Calculated properties

CdTe was studied in QSGW with the vertex, where its vertex-corrected QSGW band gap equals 1.88 eV and its minimum direct band gap from QSGW with vertex corrections equals 1.88 eV. When it is measured, the band gap is 1.44 eV (β, 300 K) and the band gap is 1.56 eV (zincblende, 300 K).
Within QSGW with the vertex, Cd4TeS3 (space group R3m) is found to have a vertex-corrected QSGW band gap of 1.18 eV and a minimum direct band gap from QSGW with vertex corrections of 1.18 eV.
ZrSiO4 (space group I41/amd) was studied in QSGW with the vertex, where its vertex-corrected QSGW band gap equals 8.16 eV and its minimum direct band gap from QSGW with vertex corrections equals 8.47 eV. Experimentally, ZrSiO4 (I41/amd) has a band gap of 6.5 eV (body-centred tetragonal, approximate experimental value).
beta-Mg2Si was studied in QSGW with the vertex, where its vertex-corrected QSGW band gap equals 0.75 eV and its minimum direct band gap from QSGW with vertex corrections equals 2.46 eV. Measurements on it find a band gap of 0.77 eV (antifluorite, 0 K, indirect) and a smallest direct gap of 2.1 eV (fluorite, Γ15 to Γ1 transition, from optical spectra).
Within QSGW with the vertex, Ba2ZnO3 (space group C2/c) is found to have a vertex-corrected QSGW band gap of 5.97 eV and a minimum direct band gap from QSGW with vertex corrections of 5.97 eV.
Within QSGW with the vertex, BeCd3S4 (space group I-42m) is found to have a vertex-corrected QSGW band gap of 3.28 eV and a minimum direct band gap from QSGW with vertex corrections of 3.28 eV.
Within QSGW with the vertex, ZnCl2 (space group I-42d) is found to have a vertex-corrected QSGW band gap of 7.24 eV and a minimum direct band gap from QSGW with vertex corrections of 7.24 eV.
Ta2Ca2O7 (space group C2/m) was studied in QSGW with the vertex, where its vertex-corrected QSGW band gap equals 8.15 eV and its minimum direct band gap from QSGW with vertex corrections equals 8.32 eV.
SnS2 (space group Fd-3m) was studied in QSGW with the vertex, where its vertex-corrected QSGW band gap equals 2.40 eV and its minimum direct band gap from QSGW with vertex corrections equals 2.58 eV. Measurements on SnS2 (CdI2 type (C6), P-3m1) find a smallest direct gap of 2.88 eV (direct transition, optical absorption). Measurements on SnS2 (CdI2 type, P-3m1) find a band gap of 2.21 eV (indirect, optical absorption).
Within QSGW with the vertex, HfOS (space group P213) is found to have a vertex-corrected QSGW band gap of 4.56 eV and a minimum direct band gap from QSGW with vertex corrections of 5.29 eV.
Within QSGW with the vertex, wurtzite GaP (space group P63mc) is found to have a vertex-corrected QSGW band gap of 2.37 eV and a minimum direct band gap from QSGW with vertex corrections of 2.37 eV. In the lab, GaP (P63mc) shows a band gap of 2.19 eV (nanostructure, film, 10 K, photoluminescence excitation).
PbZrO4 (space group I41/a) was studied in QSGW with the vertex, where its vertex-corrected QSGW band gap equals 4.02 eV and its minimum direct band gap from QSGW with vertex corrections equals 4.02 eV.